r²SCAN+rVV10 with independent particles and HSE06's gap, where absorption reaches 1 per μm run on NaHg2InO4 (C2/m) (remark: by direct transitions alone, 0.46 eV above the indirect gap) finished: absorption onset (α = 1 μm⁻¹) = 3.23 eV
optB86b-vdW run on antimony sulfide iodide (C2/m) finished: ΔE_f = -0.32 eV/atom; vs experiment: SbSI (phase not stated): formation enthalpy -25.4 kcal/mol (vapour pressure measurement)
r²SCAN+rVV10 run on Li2HgOCl2 (Cmc2_1) finished: lowest zone-center optical phonon frequency = 46 1/cm, maximum zone-center phonon frequency with LO-TO splitting = 654 1/cm, average frequency ω_avg of the polar lattice vibrations = 79 1/cm
DFT (PBE) run on MoRu2Be (Fm-3m) finished: net magnetization = 0.00 μB/atom
r²SCAN+rVV10 run on Tl2HgGeSe4 (I-42m) finished: volume per atom = 27.0 Å3/atom
DFT (PBEsol) run on Nb3Re (Fm-3m) finished: smallest principal value of the phonon-limited resistivity tensor at 300 K = 5.55 μΩ cm, resistivity anisotropy ρ_max/ρ_min = 1.00, electron-phonon resistivity at 77 K in the Ziman approximation = 0.69 μΩ cm, temperature coefficient of the phonon-limited resistivity at 300 K = 0.37 % per K, Drude relaxation time at 300 K = 13.8 fs, plasma frequency (PBEsol) = 8.00 eV
DFT (r2SCAN) run on baddeleyite-type niobium oxynitride finished: volume per atom = 10.7 Å3/atom; vs experiment: volume 10.65 Å³/atom (diffraction)
r²SCAN with independent particles and r²SCAN's gap, at long wavelengths run on silver zinc pyrophosphate (P4_2/mnm), gap: own, wavelength: 486, thickness: 500 finished: zero-frequency IPA refractive index n(0) = 1.78, zero-frequency birefringence at the independent-particle level = 0.014
hybrid DFT (HSE06) run on BaAlPbH (P3m1) finished: computed E_g (direct) = 0.82 eV
r²SCAN+rVV10 run on BaZnSbF (P4/nmm) finished: LSPR quality factor −ε′/ε″ (λ = 1550 nm) = 0.00, 1550 nm reflectivity = 22 %, light transmittance τ_v of a layer of thickness 10 nm under daylight illumination = 53 %, 1550 nm reflectivity contrast between light polarizations = 0 points
r²SCAN+rVV10 run on kalicinite (potassium hydrogen carbonate) finished: computed band-gap energy = 5.86 eV
r²SCAN+rVV10 run on Ba2GeBr (Pnma) finished: ΔE_f = -1.33 eV/atom